1. NbC [P2/m], no spin: DFT (r2SCAN) formation energy -0.39 eV/atom; vs observed: NbC (cubic, Fm-3m): formation enthalpy -138.1 kJ/mol (298 K)
2. Li31ZnO(CN2)15(OH) [Cm]: r²SCAN+rVV10 formation energy -0.81 eV/atom
3. Bi2InTaO7 [Imma], (011) surface: DFT (r2SCAN) surface energy 0.66 J/m2
4. K4W4O13 [Cmcm]: DFT (r2SCAN) volume 13.2 Å³/atom
5. RaBaWO5 [C2/m]: DFT (r2SCAN) density 6.45 g/cm³, energy above competing phases 128 meV/atom, cohesive energy 5.99 eV/atom
6. Th2Pd2Sn [P4/mbm]: DFT (LDA) shear modulus 38 GPa, Young's modulus 102 GPa
7. CaCrO3 [Pnma]: r²SCAN+U largest atomic moment 1.63 μB, magnetisation 0.00 T, lead of parallel spins over the best other order -27 meV per magnetic atom; vs observed: ordered moment 1.38 μB (orthorhombic GdFeO3-type perovskite, powder, for Cr, 1.8 K, zero-field muon spin rotation)
8. ScTi5N4 [C2/m]: DFT (r2SCAN) formation energy -1.64 eV/atom
9. (3-1-21) Zr15WO9N16 surface [R3]: DFT (PBEsol) (remark: may be polar) surface energy 1.77 J/m2
10. Nb7VO20 [Immm]: DFT (PBEsol) density 4.40 g/cm³, energy above competing phases 59 meV/atom
11. InSiS [R-3m]: optB86b-vdW theoretical band gap 0.79 eV
12. (100) CrWO4 surface [P2_1/c]: r²SCAN+U surface energy 1.63 J/m2
13. Co2VN3 [Imm2]: DFT (r2SCAN) net magnetic moment 0.00 μB/atom
14. (01-18) Sc5Zr2Ta3Os10 surface [R3m]: DFT (r2SCAN) surface energy 3.00 J/m2
15. ScIrO3 [R-3]: DFT (r2SCAN) theoretical band gap 2.03 eV
16. Cs2GeTeSe2 [C2/m]: an optimally tuned hybrid with spin-orbit coupling theoretical band gap 2.34 eV